We ran HSE06 on FeTaO4 (P2/c) and found that its average volume per atom is 11 Å³/atom.

When Ti3GeSiN6 (P21/m) is calculated with r2SCAN, the average volume per atom is 10 Å³/atom.

We ran r2SCAN+rVV10 on Cs2TiS3 (Cmcm) and found that its average volume per atom is 31 Å³/atom.

We ran r2SCAN on disodium disilicate (Pbcm) and found that its average volume per atom is 14 Å³/atom. When Na2Si2O5 (P21/c) is measured, the volume is 13.64 Å³/atom (diffraction).